formula & space group & case & functional & remark & result & expt. \\
\hline
BeZn7S5Se3 & P3m1 & - & DFT (PBEsol) & - & calculated lowest direct bandgap 1.615 eV & - \\
KB2AsO6 & R-3 & - & DD-r2SCANH & - & calculated lowest direct bandgap 8.202 eV & - \\
SiP & C2/m & - & HSE06 hybrid DFT & - & calculated lowest direct bandgap 1.697 eV & SiP (Cmc21): band gap = 1.71 eV \\
La4S2TeSeH4 & C2/m & +2.4% biaxial strain in the (001) plane & TPSSh & - & calculated lowest direct bandgap 2.704 eV & - \\
WSTe & R3m & +1% biaxial strain in the (0001) plane & HSE06+D3(BJ) & - & calculated lowest direct bandgap 1.883 eV & - \\
YTlS2 & R-3m & - & GLLB-SC & - & calculated lowest direct bandgap 3.927 eV & - \\
NaCuSe & Cmcm & at 6 GPa & DD-PBE0 & - & calculated lowest direct bandgap 2.971 eV & - \\
Cd2HgZnSe3S & Pmm2 & +1.2% biaxial strain in the (001) plane & DFT (PBEsol) & - & calculated lowest direct bandgap 0.192 eV & - \\
NaAcTe2 & P6_3/mmc & - & DD-PBE0 & - & calculated lowest direct bandgap 2.787 eV & - \\
ilmenite-type ZnTiO3 & - & +1.2% biaxial strain in the (0001) plane & HSE06 hybrid DFT & - & calculated lowest direct bandgap 4.776 eV & unstrained ZnTiO3 (R-3): band gap = 3.1 eV \\
In5AlAs6 & P3m1 & -1.5% uniaxial strain along [1-100] & r2SCAN meta-GGA & - & calculated lowest direct bandgap 0.340 eV & - \\
Li2TiO3 & Imm2 & - & TM & - & calculated lowest direct bandgap 2.637 eV & - \\
HfSn2PtS8 & C2/m & +3% biaxial strain in the (100) plane, other dimensions held & HSE06 hybrid DFT & - & calculated lowest direct bandgap 1.739 eV; strain-induced change in total energy 12.00 meV/atom; average in-plane stress (σ_xx + σ_yy)/2 (tensile > 0) 2.656 GPa & - \\
BaAu2HfSe3S & P1 & on the lattice of BaAg2HfSe3S & DD-RSH-CAM & - & calculated lowest direct bandgap 1.801 eV & - \\
hafnon (HfSiO4) & - & +3% biaxial strain in the (001) plane, other dimensions held & DSH & - & calculated lowest direct bandgap 8.636 eV & - \\
IO2F & Cc & +2% biaxial strain in the (010) plane & DD-r2SCANH & - & calculated lowest direct bandgap 4.542 eV & - \\
In6WO12 & R-3 & - & HSE06 hybrid DFT & - & calculated lowest direct bandgap 3.776 eV & - \\
MgCu2SiSe4 & Pmn2_1 & +2.4% uniaxial strain along [010], other dimensions held & HSE06 hybrid DFT & - & calculated lowest direct bandgap 2.025 eV & - \\
HgZn4SeTe4 & Cm & +1.5% biaxial strain in the (001) plane, other dimensions held & r2SCAN+SOC & - & calculated lowest direct bandgap 0.660 eV & - \\
LaCu2InO4 & P-3m1 & +3% biaxial strain in the (0001) plane, other dimensions held & DFT (PBEsol) & doubtful: the gap is so narrow that the bands may be crossed or inverted & calculated lowest direct bandgap 0.219 eV & - \\
KBaAs & F-43m & - & PBEsol+D3(BJ) & - & calculated lowest direct bandgap 1.230 eV & - \\
Sr6SnS8 & Fm-3m & - & RS-DDH & - & calculated lowest direct bandgap 2.686 eV & - \\
RbLi2YCl6 & R-3 & at 2 GPa & HSE06 hybrid DFT & - & calculated lowest direct bandgap 6.871 eV & - \\
GaAl2As3 & I-4m2 & +1% uniaxial strain along [001] & DFT (PBEsol) & - & calculated lowest direct bandgap 1.197 eV & - \\
PtSeSO8 & Cm & -0.8% biaxial strain in the (010) plane & r2SCAN+rVV10 & - & calculated lowest direct bandgap 2.331 eV & - \\
monoclinic BaPbO3 & - & on the lattice of SrPbO3 & HSE06 hybrid DFT & - & calculated lowest direct bandgap 2.711 eV & - \\
CuAlTe2 & I-42d & - & HSE06 hybrid DFT & - & calculated lowest direct bandgap 2.200 eV & band gap = 2.06 eV \\
rock-salt CaO & - & -2% biaxial strain in the (111) plane & MS0 & - & calculated lowest direct bandgap 4.668 eV & unstrained CaO (Fm-3m): smallest direct gap = 7.08 eV (assigned to Γ though others put the least direct gap at X, at an unstated temperature) \\
BeZn2Te3 & Cmc2_1 & - & r2SCAN+D3(BJ)-ATM & - & calculated lowest direct bandgap 2.257 eV & - \\
NbSe2Cl2 & C2/m & - & HISS & - & calculated lowest direct bandgap 2.113 eV & - \\
2H-WSe2 & P6_3/mmc & - & HSE06 hybrid DFT & - & calculated lowest direct bandgap 1.944 eV & smallest direct gap = 1.78 eV (2H, single crystal, 117 K, A exciton series limit, n = 2 to 5, thickness above 200 nm, exciton absorption series) \\
Sr3Zn3BiAs2H3 & R3 & - & HSE06 hybrid DFT & - & calculated lowest direct bandgap 1.816 eV & - \\